We ran r2SCAN+rVV10 on a (0001)-oriented GeSb$_{2}$Te surface in R3m, #160 and found that its surface energy is 0.20 J/m2.

When CrNbO4 in P2/c is calculated with r2SCAN+U, the calculated band gap is 2.24 eV. Measurements on CrNbO4 (alloy, P42/mnm) find a band gap of 2.39 eV (UV-vis diffuse reflectance).

When Cu$_{2}$O$_{3}$Ti in Pmmn, #59 is calculated with r2SCAN+U+rVV10, the net moment is 0.00 μB/atom.

When dimorphite (tetraarsenic trisulfide) is calculated with HSE06, the calculated least direct gap is 2.86 eV.

When O$_{20}$SbV$_{7}$ in P1, #1 is calculated with r2SCAN, of the electrons alone, at long wavelengths, the birefringence is 0.504 and the refractive index is 2.675.

We ran r2SCAN+rVV10 on AgLiMg$_{3}$Pd$_{2}$Sn$_{3}$ in P3m1, #156 and found that its shear modulus is 34 GPa and its Young's modulus is 89 GPa.

We ran r²SCAN on calcium titanate in Pna2$_{1}$, #33 and found that its calculated least direct gap is 3.10 eV. Experimentally, CaTiO3 (orthorhombic perovskite, Pnma) has a smallest direct gap of 3.5 eV (Gamma-Gamma, approximate).

We ran r²SCAN on Co$_{3}$Ge$_{2}$Sb in P6/mmm, #191 and found that its density is 8.60 g/cm³, its energy above competing phases is 73 meV/atom, its cohesive energy is 4.11 eV/atom and its states at Fermi level is 0.43 per eV per atom.

When La$_{2}$S$_{2}$Si$_{2}$Sr in R$\bar{3}$m, #166 (spin-orbit: if heavy) is calculated with r²SCAN, the resistivity at 300 K of a square wire 8 nm wide in r2SCAN, with any correction for spin-orbit coupling is 37.7 μΩ cm.

We ran optB86b-vdW on Au$_{3}$Ba$_{3}$BiF$_{3}$ in R$\bar{3}$m, #166 and found that its volume is 26.4 Å³/atom.

We ran r2SCAN, from the optical spectrum on dinickel silicide in Pnma, #62 and found that its plasma energy of the free electrons is 4.42 eV. Measurements on it find a plasma energy of 2.4 eV (optical).

When GaMg$_{5}$Tl$_{2}$ in I4/mcm, #140 is calculated with r²SCAN, the net moment is 0.00 μB/atom.